Simulation summary

HSE06 hybrid DFT gives PtF4 in I41md (+1.5% uniaxial strain along [110], other dimensions held) (remark: doubtful: the cell may not be fully relaxed) a mean electron effective mass of 6.06 electron masses.
HSE06@PBE gives orthorhombic Al₅GaAs₆ in #25 a theoretical band gap of 2.05 eV.
SevenNet-l3i5 (machine-learned potential) predicts that HfCr3Al2C2 in P3m1 has a lowest optical phonon at the zone centre (negative if imaginary) of 59.70 cm⁻¹.
DFT (PBEsol) gives tetragonal K₃SiH₇ in #127 a formation energy of -0.21 eV per atom.
r2SCAN meta-GGA gives tetragonal InAg₂Rh₃ in #123 a density of 11.11 g/cm³, a mean distance to the nearest neighbour of 2.729 Å, a lattice constant a of 3.182 Å, a lattice constant c of 9.434 Å and a mean distance from the Ag site to its 14 nearest neighbours of 2.929 Å.
In experiments on Pb4La5 (Pnma), the formation enthalpy is -621.3 kJ/mol (300 K, direct isoperibol calorimetry). r2SCAN meta-GGA gives monoclinic Pb₄La₅ in #12 a formation energy of -0.76 eV per atom.
PET-OMat-S (machine-learned potential) predicts that monoclinic NiRb₄O₄ in #12 has a lowest optical phonon at the zone centre (negative if imaginary) of 60.89 cm⁻¹.
HSE06 hybrid DFT predicts that Sc4Co2NiZn in R-3m (+4.5% uniaxial strain along [1-100]) has a theoretical band gap of 0.00 eV.
r2SCAN meta-GGA predicts that orthorhombic Ni₃Co₃FeMn in #66 (-1% biaxial strain in the (001) plane) has a density of states within about 0.4 eV of the Fermi level of 0.641 states/eV per atom, a spin polarisation near the Fermi level of -54.08 %, a largest spin moment on one atom of 3.517 μB, an energy relative to the unstrained cell of 1.398 meV/atom and a mean in-plane stress, positive in tension of -2.202 GPa.
DFT (PBEsol) gives IrPtGe2Si2 in R-3m (+1.2% biaxial strain in the (0001) plane) a density of states within about 0.2 eV of the Fermi level of 0.222 states/eV per atom and a mean in-plane stress, positive in tension of 1.885 GPa.
DFT-LDA gives Si3Ge4 in C2/m (at 4 GPa) a theoretical band gap of 0.40 eV.
r2SCAN meta-GGA gives monoclinic Al₄Cu₂TaNb in #5 a density of states within about 0.4 eV of the Fermi level of 0.654 states/eV per atom.
DFT (PBEsol) gives tetragonal ZnPd₂Co in #99 (+1.5% biaxial strain in the (001) plane) an orbital moment of the most magnetic element of 0.091 μB, an energy relative to the unstrained cell of 1.804 meV/atom and a mean in-plane stress, positive in tension of 1.328 GPa.
HSE06 hybrid DFT gives tetragonal Al₃Ag₃Co₂ in #123 (at 2.5 GPa) a theoretical band gap of 0.00 eV.
r2SCAN meta-GGA predicts that tetragonal AlFe₃SiGe in #99 has a volume of 11.0 Å³ per atom.
PET-MAD-S 1.6+D3(BJ) (machine-learned potential) predicts that Rb2LiSbF6 in Fm-3m has a formation energy of -2.88 eV per atom.
r2SCAN meta-GGA gives orthorhombic Al₂B₅N₄As₃ in #44 (on the lattice of Al2B5N4P3) a mean distance to the nearest neighbour of 1.731 Å and a mean distance from the As site to its first shell of neighbours of 1.960 Å.
HSE06 hybrid DFT predicts that rhombohedral CaSrS₂O₈ in #148 (-1.6% uniaxial strain along [0001]) has a mean electron effective mass of 0.48 electron masses.
DFT-LDA gives monoclinic Ge₂Sn₃C₃ in #6 (-0.75% uniaxial strain along [100]) a density of states within about 0.2 eV of the Fermi level of 0.049 states/eV per atom.
SevenNet-l3i5 (machine-learned potential) gives tetragonal Pd₂Ni₂Fe₇Mn₃ in #99 a shear modulus (Hill average) of 64.18 GPa, a Young's modulus (Hill average) of 172.1 GPa, an elastic constant C11 of 262.4 GPa, an elastic constant C12 of 81.23 GPa, an elastic constant C13 of 188.4 GPa and an elastic constant C33 of 287.3 GPa.
HSE06 hybrid DFT gives monoclinic Sn₃Pd₇ in #12 (+2% biaxial strain in the (001) plane) a theoretical band gap of 0.00 eV.
AM05 gives hexagonal InZnNi₆ in #187 a theoretical band gap of 0.00 eV.
HSE12s gives Zr2WTi2C5 in R-3m (at 4 GPa) a density of states within about 0.4 eV of the Fermi level of 0.168 states/eV per atom.
r2SCAN meta-GGA gives orthorhombic Hg₄PbSeTe₄ in #44 (on the lattice of CdHg4SeTe4) a mean distance to the nearest neighbour of 2.750 Å and a mean distance from the Pb site to its 4 nearest neighbours of 2.980 Å.
HISS gives TiTa3Nb2Ru6 in P4mm a density of states within about 0.4 eV of the Fermi level of 0.375 states/eV per atom.
DFT (PBEsol) gives a two-dimensional (2D) nanosheet of Au₂BrI (remark: doubtful) an ionization potential of 5.76 eV.
r2SCAN meta-GGA gives monoclinic Al₅AgIrY in #12 a density of states within about 0.4 eV of the Fermi level of 0.311 states/eV per atom.
In the lab, ZnAs2 (monoclinic, P21/c) shows a hole mass of 2.45 m_e. DFT (PBEsol) gives orthorhombic zinc diarsenide in #33 a hole mass (harmonic mean over directions) of 0.420 m_e.
MGGAC gives MgSnBr6 in P312 a hole mass (harmonic mean over directions) of 0.899 m_e.
DFT (PBEsol) gives triclinic Fe₄P₅O₁₃ in #2 (remark: not the ground state) a lowest optical phonon at the zone centre (negative if imaginary) of 64.04 cm⁻¹.
optB88-vdW gives Y3LuS4Te2 in P1 (C2 order) a theoretical band gap of 1.77 eV.
BEEF-vdW gives orthorhombic Ni₇Ge₄ in #44 a theoretical band gap of 0.00 eV.